Calculated properties

As measured, WSe2 (P63/mmc) has a smallest direct gap of 1.69 eV (0 K, reflectance of the A exciton). revTPSS gives 2H-WSe2 a calculated minimum direct band gap of 1.64 eV.
In the lab, TmPO4 (I41/amd) shows a highest zone-centre phonon of 1065 cm⁻¹ (single crystal, 295 K, polarised Raman scattering). PBE0 predicts that TmPO4 (I41/amd, no. 141) (remark: without LO-TO splitting) has an ω_max(Γ) of 1083 1/cm.
an optimally tuned hybrid with spin-orbit coupling gives wulfenite (PbMoO4) (I41/a, no. 88) (on the r2SCAN structure) a calculated electronic band gap of 4.0 eV.
Experiment gives SiP2 (Pa-3) a = 5.691 Å (diffraction). MS2 predicts that pyrite-type SiP2 has a cell length a of 5.673 angstrom.
In the lab, CoAs3 (Im-3) shows a band gap of 0.18 eV (skutterudite, polycrystal, hot-pressed, thermal gap from resistivity). HSE06+D3 gives skutterudite CoAs3 (Im-3, no. 204) a calculated electronic band gap of 0.5 eV.
As measured, CsBiGeS4 (P21/c) has a volume of 28.72 Å³/atom (153 K, diffraction). revTPSS gives CsBiGeS4 (P21/c, no. 14) a volume per atom of 29 A^3/atom.
r2SCAN+D4 predicts that EuF2 (Fm-3m) has a spin magnetic moment μS on the europium atom of 6.78 μB.
r2SCAN, at 300 K with vibrations gives Hf2SnC MAX phase (P63/mmc) a volume per atom of 17 A^3/atom.
When Sb5O7I (P21/c) is measured, the optical gap is 3.3 eV (2MC, single crystal, 298 K, optical absorption edge). r2SCAN0 gives 2MC-Sb5O7I a calculated minimum direct band gap of 4.70 eV.
Experiment gives Co2TiSn (Fm-3m) a net moment of 0.492 μB/atom (at 5 K, by SQUID magnetometry, on a polycrystal). PBE0 gives Heusler Co2TiSn (Fm-3m) a total magnetic moment per atom of 0.5 μ_B/atom.
In the lab, CsCdAuS2 (Cmme) shows a volume of 27.93 Å³/atom (diffraction). BEEF-vdW gives CsCdAuS2 (Cmme, no. 67) a volume per atom of 31 A^3/atom.
DFT-r2SCAN gives scacchite (MnCl2) (R-3m) a volume per atom of 24 A^3/atom.
rVV10 gives BaMn2P2 (I4/mmm, no. 139) a polycrystalline shear modulus G of 46.6 GPa, a tensile modulus (isotropic) of 119 GPa, an aggregate Poisson's ratio of 0.271, a C11 of 143 GPa, a C12 of 69.5 GPa and a C13 of 60.1 GPa.
In experiments on HfPd3 (P63/mmc), the formation enthalpy is -354 kJ/mol (powder, direct synthesis calorimetry). r2SCAN+D3 gives D024 HfPd3 (P63/mmc, no. 194) a formation energy per atom of -0.9 eV per atom.
In experiments on Ti3AlC2 (P63/mmc), the shear modulus is 124 GPa (295 K, pulse-echo ultrasound), the Young's modulus is 289 GPa (MAX phase) and the Poisson's ratio is 0.2 (295 K, pulse-echo ultrasound). B3LYP predicts that α-Ti3AlC2 has a polycrystalline shear modulus G of 135 GPa, a tensile modulus (isotropic) of 318 GPa, an aggregate Poisson's ratio of 0.177, a C11 of 376 GPa, a C12 of 76.3 GPa and a C13 of 67.1 GPa.
DFT (LDA) gives gamma'-Bi2MoO6 an optical dielectric constant of 6.03.